formula  space group  method  atomic volume [A^3/atom]  expt.
Ba2MnZn2As2O2  No. 139  r2SCAN meta-GGA  19  -
Cs2Au  No. 139  r2SCAN+rVV10  56  -
Li2B2Se5  No. 67  r2SCAN meta-GGA  24  Li2B2Se5 (C2/c): volume 18.25 Å³/atom (diffraction)
SrBrCl  No. 129  r2SCAN meta-GGA  29  -
NaLiY2O4  No. 5  DFT (PBEsol)  13  -
BaBeF4  I41/amd  r2SCAN+rVV10  16  BaBeF4 (Pnma): volume 13.86 Å³/atom (diffraction)
AgCdAl7  No. 164  DFT (PBEsol)  17  -
CaPd4In3  No. 229  DFT (PBE)  19  -
B2 caesium bromide  -  r2SCAN+rVV10  39  -
RhTeBr  No. 131  r2SCAN meta-GGA  27  -
LuCI  No. 14  r2SCAN+rVV10  23  -
BaCd2Sb2  P-3m1  r2SCAN meta-GGA  33  -
CoBe2  No. 139  r2SCAN meta-GGA  8  -
Ta2WAlC2  No. 194  r2SCAN meta-GGA  13  -
Na4Tl15Te20  No. 75  r2SCAN+rVV10  33  -
TiVP  Pnma  r2SCAN meta-GGA  13  -
CsLi(N3)2  No. 11  r2SCAN+rVV10  18  -
Ni3InGaS2  No. 166  r2SCAN meta-GGA  15  -
InThSe  No. 129  r2SCAN meta-GGA  27  -
RhPtPbSb  No. 156  r2SCAN meta-GGA  21  -
TaVN2  No. 174  DFT (PBEsol)  10  -
SrOs2P2  I4/mmm  r2SCAN meta-GGA  19  -
Mg3AsBr3  Pm-3m  r2SCAN+rVV10  23  -
TlSr2SbO6  R3  HSE06 hybrid DFT  15  -
Li4ZnP2  No. 166  r2SCAN meta-GGA  14  -
LiBaSn3  No. 166  r2SCAN meta-GGA  31  -
MgAgAs-type DyPdSb  -  r2SCAN meta-GGA  23  -
KGa2I2Br5  No. 1  r2SCAN+rVV10  35  -
Ruddlesden–Popper Cs3Cd2Cl7  -  r2SCAN+rVV10  31  -
Tc2ZnSi2  No. 139  DFT (PBEsol)  13  -
KI3Cl2  No. 11  r2SCAN+rVV10  36  -
CrBr2  C2/m  r2SCAN+rVV10  26  -